DFT results

GGA-PBEsol predicts that beta-zirconium(IV) molybdate (uniaxial [010] strain of -2.4%) has an average volume per atom of 12.8 A^3/atom. Experiment gives unstrained ZrMo2O8 (C2/c) a volume of 13.00 Å³/atom (diffraction). r2SCAN+rVV10 predicts that ScIn₃O₆ [R3, No. 146] has an average volume per atom of 12.4 A^3/atom. GGA-PBEsol gives AuBiOTe [Cmme] (at 4.5 GPa) an average volume per atom of 20.2 A^3/atom. EAM (force field) gives PdAu [C2/m, No. 12] an average volume per atom of 15.8 A^3/atom. r2SCAN meta-GGA predicts that BaMgAl₃ [I4̄m2, No. 119] has an average volume per atom of 25.2 A^3/atom. r2SCAN-L predicts that Al₃NPAs [Imm2, No. 44] (at a pressure of 2.5 GPa) has an average volume per atom of 16.6 A^3/atom. r2SCAN meta-GGA predicts that InSnCu4 [F-43m] has an average volume per atom of 15.0 A^3/atom. PET-OMAD-S (machine-learned potential) predicts that Al₄S₄TeSe [Imm2, No. 44] has an average volume per atom of 24.5 A^3/atom. BEEF-vdW predicts that Cs₂AuCl [Cmcm, No. 63] (biaxial ε∥ = +1.2%, (001) plane) (remark: doubtful: it relaxed to a cell whose proportions differ from the given one's by over 8%) has an average volume per atom of 47.9 A^3/atom. SCAN+rVV10 predicts that AgInSnTe₄ [I4̄, No. 82] has an average volume per atom of 33.9 A^3/atom. r2SCAN meta-GGA predicts that Hg2SSe [P3m1] has an average volume per atom of 27.8 A^3/atom. PET-OMat-S (machine-learned potential) predicts that ZrAuIn [F4̄3m, No. 216] (biaxial ε∥ = -1.5%, (111) plane) has an average volume per atom of 22.5 A^3/atom. r2SCAN+D3(BJ) predicts that Cs₂RbWBr₆ [Fm3̄m, No. 225] has an average volume per atom of 37.2 A^3/atom. rSCAN gives Ca₃BeN₂O [P4/mmm, No. 123] an average volume per atom of 14.2 A^3/atom. r2SCAN+D3(BJ)-ATM predicts that tetragonal scheelite bismuth vanadium tetraoxide [I4₁/a, No. 88] has an average volume per atom of 12.6 A^3/atom. Experimentally, BiVO4 (Pbcn) has a volume of 13.46 Å³/atom (diffraction). rVV10 gives Ga₂Te₂Se [Cm, No. 8] an average volume per atom of 30.5 A^3/atom.